Task: estimate the LDA result for perovskite SrTiO3 with 1 Sc for Ti and 1 interstitial H in 8 formula units (lowest arrangement found, stress-free, space group P1, pseudocubic axes a ≤ b ≤ c) (remark: not checked against measurements).
Answer: cell length a 3.848 angstrom, length of lattice vector b 3.881 angstrom, c-axis length 3.919 angstrom, cell volume divided by the number of formula units 58.52 Å3, average inter-octahedral bond angle at the shared anions 168.4 ° and max. cell-angle deviation from 90° 0.2 °

Q: What does r2SCAN give for layered hexagonal (held flat) GaN with Zn on 4.17% of the cation sites and Ti on 4.17% of the cation sites (stress-free, one quasi-random Ga44Zn2Ti2N48 cell) (remark: not checked against measurements)?
A: The a-axis lattice parameter is 3.310 angstrom and the unit-cell parameter c is 4.734 angstrom.

Task: estimate the PBEsol result for RP-phase Ba$_2$HfO$_4$ (+2% biaxially strained (001) film, P42/ncm structure, axes as in the high-symmetry RP parent cell, a ≤ b) (remark: not checked against measurements; functionals give different space groups).
Answer: cell length a 4.232 angstrom, length of lattice vector b 4.232 angstrom, c-axis length 13.151 angstrom, cell volume divided by the number of formula units 117.77 Å3 and average inter-octahedral bond angle at the shared anions 176.9 °

Q: What does r2SCAN give for orthorhombic SrAu$_2$ in Imma (axes labelled in order of increasing length, a to c)?
A: The a-axis length is 4.761 angstrom, the length of lattice vector b is 7.550 angstrom and the c-axis length is 8.249 angstrom.
Experiment gives it a = 4.7, b = 7.489, c = 8.234 Å (diffraction, on the paper's own axes).

Q: What does PBEsol give for zinc blende Al0.75Sc0.25N with In on 8.33% of the cation sites (stress-free, one quasi-random Al32Sc12In4N48 cell) (remark: not checked against measurements)?
A: The a-axis lattice parameter is 4.542 angstrom.

Q: What does LDA give for wurtzite AlN with Sr on 8.33% of the cation sites and Hf on 8.33% of the cation sites (stress-free, one quasi-random Al40Sr4Hf4N48 cell) (remark: not checked against measurements)?
A: The a-axis lattice parameter is 3.197 angstrom and the unit-cell parameter c is 5.047 angstrom.

Q: What does LDA give for the anatase modification of TiO$_2$ ((100) film at +1% biaxial strain, space group Imma, the ideal anatase cell's axes) (remark: not checked against measurements)?
A: The cell length a is 3.711 angstrom, the length of lattice vector b is 3.780 angstrom, the c-axis length is 9.556 angstrom and the cell volume divided by the number of formula units is 33.51 Å3.

Q: What does r2SCAN give for cubic LiMgPdSn in F-43m?
A: The a-axis length is 6.460 angstrom.
Measurements on it find a = 6.412 Å (powder X-ray diffraction).

Q: What does r2SCAN+rVV10 give for the (10-10) 180° domain wall in wurtzite Al$_{0.917}$In$_{0.083}$N (zigzag IDB*, single disorder realization, 216 sites)?
A: The single-domain lattice parameter a is 3.137 angstrom and the unit-cell parameter c in the single-domain state is 5.041 angstrom.

Q: What does r2SCAN give for Y-substituted GaN in the layered hexagonal phase, kept flat, with Y at 25% cation-site occupancy (fully relaxed Ga$_{36}$Y$_{12}$N$_{48}$ supercell, one special quasi-random structure) (remark: not checked against measurements)?
A: The a-axis lattice parameter is 3.480 angstrom and the unit-cell parameter c is 4.807 angstrom.

Task: estimate the r2SCAN result for Mg-substituted ZnO in the layered hexagonal phase, kept flat, with Mg at 16.7% cation-site occupancy (fully relaxed Zn$_{40}$Mg$_8$O$_{48}$ supercell, one special quasi-random structure) (remark: not checked against measurements).
Answer: a-axis lattice parameter 3.433 angstrom and unit-cell parameter c 4.410 angstrom

Task: estimate the r2SCAN result for polar orthorhombic (Pca21) Hf0.5Zr0.5O2 with Ga on 18.8% of the cation sites and compensating vacancies on 4.69% of the O sites (stress-free, one quasi-random Hf13Zr13Ga6O61 cell) (remark: not checked against measurements).
Answer: a-axis lattice parameter 5.237 angstrom, unit-cell dimension along the b axis 5.021 angstrom and unit-cell parameter c 5.074 angstrom

Task: estimate the PBEsol result for rutile TiO$_2$ with 2 Nd_Ti and 1 V_O per 8-f.u. cell (lowest-energy configuration found, relaxed to zero stress, space group P1, parent rutile axes with a ≤ b) (remark: not checked against measurements; the rutile cell is partly reconstructed).
Answer: cell length a 5.074 angstrom, length of lattice vector b 5.078 angstrom, c-axis length 3.027 angstrom, cell volume divided by the number of formula units 37.91 Å3 and max. cell-angle deviation from 90° 12.9 °

Task: estimate the r2SCAN+rVV10 result for CaTiO$_3$ with the perovskite structure (SG Pnma, σ$_{ij}$ = 0, pseudocubic a ≤ b ≤ c).
Answer: cell length a 3.802 angstrom, length of lattice vector b 3.813 angstrom, c-axis length 3.813 angstrom and cell volume divided by the number of formula units 55.25 Å3

Task: estimate the r2SCAN result for polar o-HfO$_2$ with 6.25% of the cations replaced by Ce ((001) layer biaxially strained by +1%, one Hf$_{30}$Ce$_2$O$_{64}$ quasirandom cell, no configurational averaging) (remark: not checked against measurements).
Answer: a-axis lattice parameter 5.321 angstrom, unit-cell dimension along the b axis 5.109 angstrom and unit-cell parameter c 5.059 angstrom

Task: estimate the HSE06 result for wurtzite-type AlN with Sc substituting 16.7% of the cations in c-axis-oriented columns (no external stress, supercell composition Al$_{40}$Sc$_8$N$_{48}$).
Answer: a-axis lattice parameter 3.182 angstrom and unit-cell parameter c 4.986 angstrom